Simulation summary

Compound, Symmetry, Case, experiment, Method, Remark, Average volume per atom [Å3/atom]
WAlO4, "Immm, orthorhombic", -, WAlO4 (C2/m): volume 9.78 Å³/atom (diffraction), r2SCAN, -, 10
Pb5HgSSe5, "R3, rhombohedral", -, -, PET-MAD-S 1.6 (machine-learned potential), -, 34
MoRu5, "Cmmm, orthorhombic", -, -, r2SCAN, -, 14
ilmenite CdSnO3, -, +2% uniaxial strain along [11-20], -, r2SCAN+D3(BJ)-ATM, -, 13
Mg3P2O8, "Cmce, orthorhombic", -1% biaxial strain in the (001) plane, unstrained Mg3P2O8 (P21/c): volume 10.99 Å³/atom (diffraction), PET-MAD-S 1.6 (machine-learned potential), -, 10
Co2Ni2GeSi, "P4mm, tetragonal", -, -, r2SCAN, doubtful, 12
FeSeO, "P21/c, monoclinic", -, -, PET-OMat-S (machine-learned potential), -, 16
ZrTiVN3, "P3m1, trigonal", -4.5% biaxial strain in the (11-20) plane, -, LDA, -, 9